Computed values

DFT-HSE06 gives TiSb2P2 (space group Amm2) a theoretical electronic band gap of 0.0 eV. HSE03 predicts that the (11-20) surface of Pb4SnS4Te (space group R3m) (4.2 Å film) has a theoretical electronic band gap of 1.7 eV. DFT-HSE06 gives chalcopyrite BeGeN$_2$ (110) (5.9 Å film) a theoretical electronic band gap of 3.4 eV. When bulk BeGeN2 (Pmc21) is measured, the band gap is 4.9 eV (powder, diffuse reflectance). r2SCAN+SOC predicts that Ga2 Sr1 Zn1 (001) (space group Cmcm, orthorhombic) (13.4 Å film) has a theoretical electronic band gap of 0.0 eV. r2SCAN+rVV10 gives Ge3 Se1 Sn2 Te4 (11-20) (space group R3m, rhombohedral) (4.3 Å film) a theoretical electronic band gap of 1.1 eV. DFT-HSE06 gives La1 Rh1 Sb2 (101) (space group P4/nmm, tetragonal) (12.0 Å film) a theoretical electronic band gap of 0.0 eV. DFT-PBEsol predicts that O3 Si1 V1 (001) (space group C2/c, monoclinic) (9.9 Å film) (remark: not the ground state) has a theoretical electronic band gap of 0.0 eV. TM gives C1 V3 (space group Pmmn, orthorhombic) a theoretical electronic band gap of 0.0 eV. DFT-HSE06 predicts that a thin (101)-oriented layer of Bi2 Si1 Ti4 (about 9 Å thick (on the ordered crystal's own axes)) has a theoretical electronic band gap of 0.0 eV. DFT-r2SCAN predicts that Al1 Ir1 Th1 (10-10) (space group P-62m, hexagonal) (6.2 Å film) has a theoretical electronic band gap of 0.0 eV. r2SCAN+D3(BJ) predicts that a nanosheet of Ni3 Rh1 Se8 (space group P-3m1, trigonal) (1 layer) has a theoretical electronic band gap of 0.0 eV. DFT-HSE06 predicts that a thin (110)-oriented layer of Ca1 In4 Zn1 (about 13 Å thick (on the ordered crystal's own axes)) has a theoretical electronic band gap of 0.0 eV. DFT-HSE06 gives Hf8 Sn1 (110) (space group I4/mmm, tetragonal) (13.4 Å film) a theoretical electronic band gap of 0.0 eV. HSE06+D3(BJ) gives a nanosheet of Hf2 Se10 Ti2 V1 (space group C2/m, monoclinic) (1 layer) a theoretical electronic band gap of 0.0 eV. HSEsol gives La1 Rh2 Zn5 (010) (space group Immm, orthorhombic) (7.5 Å film) a theoretical electronic band gap of 0.0 eV. DFT-HSE06 predicts that Ni1 Ta1 Ti2 (110) (space group P4/mmm, tetragonal) (8.4 Å film) has a theoretical electronic band gap of 0.0 eV. DFT-HSE06 predicts that Mo1 Ta3 (010) (space group P2$_1$/m, monoclinic) (6.9 Å film) has a theoretical electronic band gap of 0.0 eV. HSE12s gives the (11-20) surface of CsRbHCl (space group R3m) (6.8 Å film) a theoretical electronic band gap of 3.3 eV. PBEsol+DMFT predicts that Cr1 Rh3 (100) (space group I4/mmm, tetragonal) (5.6 Å film) has a theoretical electronic band gap of 0.0 eV. rVV10 gives HfFe4Ni (space group F-43m) a theoretical electronic band gap of 0.0 eV. DFT-HSE06 predicts that Au3 Ga2 Pd3 (10-10) (space group P-62m, hexagonal) (18.3 Å film) has a theoretical electronic band gap of 0.0 eV. DFT-HSE06 gives Rh4 Sc2 Sn1 Zn1 (10-10) (space group R-3m, rhombohedral) (3.8 Å film) a theoretical electronic band gap of 0.0 eV. DFT-HSE06 predicts that Mg1 O8 Sb2 Sr1 Zn1 (space group P3, trigonal) (remark: doubtful: two programs disagree under PBEsol) has a theoretical electronic band gap of 3.8 eV. TASK gives Mo3TeSSe4 (space group Cm) a theoretical electronic band gap of 1.2 eV.